Computed values

| crystal | symmetry | case | theory | remark | mean atomic volume [Å³ per atom] | measured |
|---|---|---|---|---|---|---|
| cubic Ba$_{3}$WSe$_{6}$ | #225 | - | DFT-r2SCAN | - | 33 | - |
| WAs | I41md | - | DFT-PBE | - | 17 | - |
| Ta2WC3 | C2/m | +1% biaxial strain in the (001) plane | DFT-PBEsol | - | 11 | - |
| BaCaTi2O6 | Amm2 | - | SevenNet-l3i5 (machine-learned potential) | - | 13 | - |
| cuprostibite (dicopper antimonide) | - | uniaxial [110] strain of -0.5% | DFT-PBEsol | - | 16 | unstrained Cu2Sb (P4/nmm): volume = 16.28 Å³/atom (diffraction) |
| Si3C2Ge | P3m1 | at 8 GPa | PET-OMAD-S (machine-learned potential) | - | 13 | - |
| monoclinic CrPdOSe | #6 | uniaxial [100] strain of +1.5% | PET-OMat-S (machine-learned potential) | doubtful: it relaxed to a cell whose proportions differ from the given one's by over 8% | 16 | - |
| cubic rubidium bromide | #221 | - | DFT-r2SCAN | - | 35 | RbBr (Fm-3m): volume = 40.65 Å³/atom (diffraction) |
| orthorhombic AuCuSn$_{8}$ | #21 | - | DFT-PBE | doubtful: the k-mesh, or the interpolation on it, may be too coarse | 25 | - |
| B2 TmCd | - | - | MACE-MPA-0 (machine-learned potential) | - | 25 | volume = 24.21 Å³/atom (diffraction) |
| rhombohedral barium titanium oxide | - | - | RPBE | - | 14 | volume = 12.83 Å³/atom (diffraction) |
| monoclinic Pt$_{2}$Ni$_{2}$GeSi$_{3}$ | #6 | - | AM05 | - | 14 | - |